First-principles data

Within r2SCAN+D3(BJ)-ATM, a (11-20) slab of rhombohedral ZnAlPS [R3m, rhombohedral] (17.2 Å film) is found to have a calculated electronic band gap of 2.23 eV.
Within r2SCANh, orthorhombic ordered Cs0.5Rb0.5Mg2Hg2As3 [Fmmm, orthorhombic] is found to have a calculated electronic band gap of 0.64 eV.
A 2D sheet of rhombohedral PbAt2 [R-3m, rhombohedral] (2 layers) was studied in HSE06, where its calculated electronic band gap equals 2.45 eV.
Within HSE06, a (010) slab of monoclinic Sr2IrGa2 [C2/m, monoclinic] (6.5 Å film) is found to have a calculated electronic band gap of 0.00 eV.
AgCu6 [Immm] was studied in r2SCAN+SOC, where its calculated electronic band gap equals 0.00 eV.
A film, in (100) orientation, of gadolinium vanadate (about 7 Å thick, with S for the outermost O) was studied in HSE06, where its calculated electronic band gap equals 2.55 eV.
Within HISS, the (100) surface of PdGaAl [I4mm] (6.7 Å film) is found to have a calculated electronic band gap of 0.00 eV.
Within HSE06+D3(BJ), a 2D sheet of triclinic BaRh2F12 [P-1, triclinic] (1 layer) is found to have a calculated electronic band gap of 2.03 eV.
Within PBEsol, the (100) surface of Hf2TiSi2 [P4/mbm] (10.1 Å film) is found to have a calculated electronic band gap of 0.00 eV.
A (110) slab of monoclinic Sc6S5 [C2/m, monoclinic] (10.3 Å film) was studied in HSE06, where its calculated electronic band gap equals 0.00 eV.
Within HSE06, tetragonal Ta2NbSe12I [P-42_1c, tetragonal] (remark: doubtful: the cells may differ in a second way, such as a distortion that only some of them made, so their differences needn't come from the stated change) is found to have a calculated electronic band gap of 0.83 eV.
tetragonal Ta4Mn [I4/m, tetragonal] was studied in r²SCAN, where its calculated electronic band gap equals 0.00 eV.
Within r2SCAN+D3(BJ)-ATM, a (010) slab of monoclinic Sr3In4Al2 [C2/m, monoclinic] (7.3 Å film) is found to have a calculated electronic band gap of 0.00 eV.
Within HSE06, a (0001) slab of rhombohedral Ti2VMo2 [R-3m, rhombohedral] (9.0 Å film) is found to have a calculated electronic band gap of 0.00 eV.
Within PBE0, monoclinic ordered Ba0.75Sr0.25PdTe [C2, monoclinic] is found to have a calculated electronic band gap of 1.61 eV.
Within r2SCAN+rVV10, a (11-20) slab of trigonal RaCoO6At [P312, trigonal] (5.2 Å film) is found to have a calculated electronic band gap of 0.73 eV.
A (010) slab of monoclinic Cd3Se2Te [Cc, monoclinic] (7.6 Å film) was studied in HSE06, where its calculated electronic band gap equals 2.12 eV.
Within LDA (VWN), monoclinic W2ReS5Se [Cm, monoclinic] is found to have a calculated electronic band gap of 0.00 eV.
TiNb2Ge6 [C222] was studied in HSE03, where its calculated electronic band gap equals 0.00 eV.
A (001) slab of monoclinic Ir2O2F3 [C2/c, monoclinic] (8.1 Å film) was studied in HSE06, where its calculated electronic band gap equals 0.00 eV.
Within TASK, a (101) slab of tetragonal BaBe2N2 [I4/mcm, tetragonal] (9.3 Å film) (remark: doubtful) is found to have a calculated electronic band gap of 2.63 eV.
Within r2SCAN+D3(BJ), a 2D sheet of monoclinic ZrVSnSe6 [Cm, monoclinic] (1 layer) is found to have a calculated electronic band gap of 0.00 eV.
Within HSE06, a (110) slab of orthorhombic Cs2Pt2NiSe4 [Fmmm, orthorhombic] (5.7 Å film) is found to have a calculated electronic band gap of 0.58 eV.
Within HSE06, tetragonal Mg4FeRh5 [P4/mmm, tetragonal] is found to have a calculated electronic band gap of 0.00 eV.
orthorhombic ordered InTe0.25S0.75 [Fmm2, orthorhombic] was studied in HSE06, where its calculated electronic band gap equals 0.52 eV.
A (001) slab of orthorhombic MgScNi [Cmcm, orthorhombic] (9.4 Å film) was studied in LDA, where its calculated electronic band gap equals 0.00 eV.
A (0001) slab of trigonal Cu2HfP2 [P-3m1, trigonal] (12.1 Å film) was studied in HSE06, where its calculated electronic band gap equals 0.00 eV.
In experiments on CrCl3 (R-3), the optical gap is 1.76 eV (single crystal, low-temperature absorbance). rhombohedral chromium(III) chloride was studied in rev-vdW-DF2+SOC, where its calculated electronic band gap equals 1.60 eV.
A 2D sheet of trigonal Mg2MnI6 [P-31m, trigonal] (1 layer) was studied in r2SCAN+rVV10, where its calculated electronic band gap equals 2.84 eV.
Within r2SCAN+D3(BJ), the (110) surface of Ir4CuAl5 [P4/mmm] (8.4 Å film) is found to have a calculated electronic band gap of 0.00 eV.
Within HSEsol, tetragonal Mg5Hf3 [P4/mmm, tetragonal] is found to have a calculated electronic band gap of 0.00 eV.
monoclinic NaCu3ZrTeSeS2 [Cm, monoclinic] was studied in HSE06, where its calculated electronic band gap equals 2.43 eV.